First-principles data

| crystal | space group | case | measured | theory | V/N [Å³/atom] |
|---|---|---|---|---|---|
| B2 MgTl | Pm-3m | -0.75% biaxial strain in the (001) plane | unstrained MgTl (Pm-3m): volume 23.88 Å³/atom (diffraction) | PET-MAD-S 1.6 (machine-learned potential) | 23.9 |
| SnGeSc₂Sb₂S₈ | C222 | +4.5% biaxial strain in the (001) plane | - | PET-OMat-S (machine-learned potential) | 24.4 |
| Ti₂NbN₃ | P3̄m1 | -0.75% uniaxial strain along [0001] | - | PET-OMat-S (machine-learned potential) | 10.1 |
| fluorite-type cobalt disilicide | - | -0.75% biaxial strain in the (111) plane | unstrained CoSi2 (Fm-3m): volume 12.87 Å³/atom (diffraction) | GFN1-xTB (tight binding) | 13.6 |
| B2 AlPd | Pm-3m | - | - | SCAN | 13.9 |
| La₃Ti₂AlO₉ | P4/mmm | +1% biaxial strain in the (100) plane | - | PBEsol | 11.7 |
| Hg₆ZnS₇ | I4̄m2 | - | - | MACE-MPA-0 (machine-learned potential) | 26.0 |
| In3ScO6 | R32 | - | - | SevenNet-0 (machine-learned potential) | 13.0 |
| Sn2Pt2S7Se | Cm | -1.5% uniaxial strain along [100] | - | PBE+D3(BJ) | 20.9 |
| HgB₂CGe | Pmn2₁ | - | - | PBEsol | 14.5 |
| NaScNi₄Si₂ | P6̄m2 | - | - | PET-OMat-S (machine-learned potential) | 15.3 |
| BaPd₂CSe | P4mm | -1% biaxial strain in the (100) plane | - | PET-MAD-S 1.6 (machine-learned potential) | 19.8 |